{"compound": "TaNbO4", "space_group": "Cmmm", "system": "at 5 GPa", "method": "DFT (r2SCAN)", "longest distance from Nb to its first shell of neighbours [Å]": 2.076, "change in volume [%]": -1.812}
{"compound": "3R-MoSSe", "space_group": "R3m", "method": "HSE06@PBE", "theoretical band gap [eV]": 1.11, "experiment": "MoSSe (P3m1): optical gap = 1.68 eV (film, 1 layer, photoluminescence)"}
{"compound": "ZnHgSiSe2S2", "space_group": "P-4", "system": "-3% equibiaxial strain in (110)", "method": "DFT-PBEsol", "volume [Å³ per atom]": 21.7}
{"compound": "palladium ruthenium nickel silicide Pd3Ru2NiSi3", "space_group": "Pm", "method": "SevenNet-l3i5 (machine-learned potential)", "volume [Å³ per atom]": 13.7}
{"compound": "scandium orthoaluminate (ScAlO3)", "space_group": "C2/m", "system": "uniaxially strained by -0.75% along [100]", "method": "DFT-PBEsol", "lattice constant a [Å]": 12.50, "lattice constant b [Å]": 3.123, "lattice constant c [Å]": 5.850, "density [g/cm³]": 3.564, "mean distance to the nearest neighbour [Å]": 1.829, "shortest distance from O to its first shell of neighbours [Å]": 1.764, "experiment": "unstrained ScAlO3 (perovskite, Pnma): density = 4.28 g/cm³"}
{"compound": "marcasite-type iron diselenide", "system": "uniaxially strained by +1.2% along [010]", "method": "DFT-PBEsol", "remark": "doubtful", "theoretical smallest direct gap [eV]": 0.878}
{"compound": "ordered BeTe0.5Se0.5", "space_group": "P-4m2", "method": "HSE06@PBE", "theoretical smallest direct gap [eV]": 2.612}
{"compound": "BVO4", "space_group": "I-4", "system": "uniaxially strained by +0.8% along [110]", "method": "PET-MAD-S 1.6 (machine-learned potential)", "volume [Å³ per atom]": 13.6}
{"compound": "ordered Ge0.25Si0.75O2", "space_group": "Cmmm", "system": "+1.5% equibiaxial strain in (010)", "method": "DFT-PBE", "lowest optical phonon at the zone centre (negative if imaginary) [cm⁻¹]": 213.3}
{"compound": "tin niobium germanide SnNbGe2", "space_group": "Pmm2", "method": "MACE-MPA-0 (machine-learned potential)", "remark": "doubtful: it relaxed to a cell whose proportions differ from the given one's by over 8%", "lowest optical phonon at the zone centre (negative if imaginary) [cm⁻¹]": -84.61}
{"compound": "gallium monotelluride (GaTe)", "space_group": "R3m", "method": "HSE06@PBE", "remark": "doubtful: the step to a band edge, which was taken from another method's bands, may not hold here", "theoretical band gap [eV]": 0.58, "experiment": "GaTe (layered, C2/m): band gap = 1.8 eV (0 K)"}
{"compound": "PrH3O3", "space_group": "P63/m", "method": "DFT-PBE", "lattice constant a [Å]": 6.536, "lattice constant c [Å]": 3.738, "density [g/cm³]": 4.609, "mean distance to the nearest neighbour [Å]": 1.197, "experiment": "a = 6.48, c = 3.77 Å (Y(OH)3 type), density = 4.69 g/cm³"}